Calculations on the V<sub>O</sub><sup>0</sup> defect (next to 1 Al and 2 Sc) in ScAl<sub>3</sub>O<sub>6</sub> [Cm] (supercell size: 30 atoms) with r²SCAN yield a computed widest gap near the Fermi level of 2.056 eV and a computed gap between filled and empty levels of 1.574 eV.
Calculations on the (100) surface of beta-Ga2O3 [C2/m] (17.9 Å film) with r²SCAN yield an electron affinity of 4.4 eV. Experiment gives the (100) surface of Ga2O3 (C2/m) an electron affinity of 4 eV (single crystal, (100) face, photoemission spectroscopy).
Calculations on a (11-20) slab of cadmium metagermanate [R-3c] (10.6 Å thick) with GGA-PBEsol (remark: doubtful: the cells may differ in a second way, such as a distortion that only some of them made, so their differences needn't come from the stated change) yield a computed band gap of 1.1 eV.
Calculations on a (110) slab of rock-salt sodium chloride (16.1 Å thick) with HSE06@PBE yield an electron affinity of 1.7 eV. As measured, NaCl (Fm-3m) has an electron affinity of 0.8 eV (published photoelectric threshold minus luminescence-excitation gap).
Calculations on Al substituting for Si (next to 3 Ge and 1 Si) in SiGe [P3m1] (1 in 12) with r²SCAN yield a computed widest gap near the Fermi level of 0.552 eV and a computed gap between filled and empty levels of 0.000 eV. Measurements on Si0.5Ge0.5 (alloy, amorphous) find an optical gap of 1.43 eV (film, hydrogenated a-Si,Ge:H, about 50 at.% Ge, magnetron sputtered, Tauc plot).
Calculations on a sheet of ordered In<sub>0.5</sub>Ga<sub>0.5</sub>S [P6<sub>3</sub>mc] (1 ML) with r²SCAN+D3(BJ) (remark: doubtful) yield an ionization energy of 6.8 eV.
Calculations on Ba substituting for K in KMgH3 [Pm-3m] (1 in 8) with GGA-PBEsol (remark: doubtful) yield a net spin moment of the cell of 0.304 μB and a largest spin moment on one atom of 0.008 μB.
With GGA-PBE, we obtain for the H<sub>i</sub><sup>0</sup> defect in nickel monoaluminide [R-3m] (+1.6% equibiaxial strain in (0001) ∥ cubic {111}, supercell size: 32 atoms, μ at the Al-rich limit) a formation energy of 0.3 eV.